DFT results

(110)-oriented ThS<sub>2</sub> surface (space group Fm-3m, #225), d<sub>slab</sub> = 11.7 Å
functional: HSE12s
calculated min. direct gap: 2.478 eV

(110)-oriented PbCO<sub>2</sub>Cl surface (space group C2/m, #12), d<sub>slab</sub> = 16.6 Å
functional: HSE06
calculated min. direct gap: 4.619 eV

(100)-oriented K<sub>3</sub>VO<sub>4</sub> surface (space group I-42m, #121), d<sub>slab</sub> = 5.6 Å
functional: r²SCAN
calculated min. direct gap: 3.450 eV

(11-20)-oriented YInSe<sub>2</sub> surface (space group R3m, #160), d<sub>slab</sub> = 6.1 Å
functional: HSE06
calculated min. direct gap: 2.045 eV

chalcopyrite AgInSe2 (space group I-42d), (110) surface, 6.4 Å film
functional: LDA
calculated min. direct gap: 1.306 eV
measured: bulk AgInSe2 (chalcopyrite, I-42d): band gap 1.24 eV (direct)

CaSiN2 (space group I-42d), (110) surface, 3.7 Å film
functional: MS1
calculated min. direct gap: 2.510 eV
measured: bulk CaSiN2 (orthorhombic, Pbca): optical gap 4.16 eV (powder, diffuse reflection spectrum)

(110)-oriented ordered Cd<sub>0.5</sub>Hg<sub>0.5</sub>Se<sub>0.5</sub>Te<sub>0.5</sub> surface (space group Pmc2<sub>1</sub>, #26), d<sub>slab</sub> = 7.7 Å
functional: HSE06
calculated min. direct gap: 1.720 eV

Ba2AlSiP (space group P21/m)
functional: HSE12
calculated min. direct gap: 1.007 eV

(100)-oriented InGaNSb surface (space group Pmn2<sub>1</sub>, #31), d<sub>slab</sub> = 11.5 Å
functional: HSE06
calculated min. direct gap: 0.853 eV

ordered Zr<sub>0.5</sub>Ti<sub>0.5</sub>O<sub>2</sub> (space group I4<sub>1</sub>md, #109)
functional: LDA
calculated min. direct gap: 2.417 eV
measured: Zr0.5Ti0.5O2 (alloy, Pbcn): band gap 3.65 eV (diffuse reflectance at room temperature)

(010)-oriented Y<sub>2</sub>Se<sub>3</sub> surface (space group C2/c, #15), d<sub>slab</sub> = 18.0 Å
functional: r²SCAN
calculated min. direct gap: 1.925 eV

PbBiO<sub>2</sub>F (space group P2<sub>1</sub>/m, #11)
functional: HISS
calculated min. direct gap: 3.957 eV

IrBiP (space group P2<sub>1</sub>/c, #14)
functional: HSE06
calculated min. direct gap: 0.622 eV

defect wurtzite HC<sub>2</sub>N<sub>3</sub>
functional: HSE06
calculated min. direct gap: 6.484 eV

SrZnO2 (space group P3121)
functional: HSE06
calculated min. direct gap: 3.865 eV
measured: SrZnO2 (Pnma): band gap 3.95 eV (nanostructure, optical absorption edge)

(11-20)-oriented ordered Mg<sub>0.5</sub>Cd<sub>0.5</sub>Se<sub>0.75</sub>Te<sub>0.25</sub> surface (space group R3m, #160), d<sub>slab</sub> = 6.5 Å
functional: HSE06
calculated min. direct gap: 2.660 eV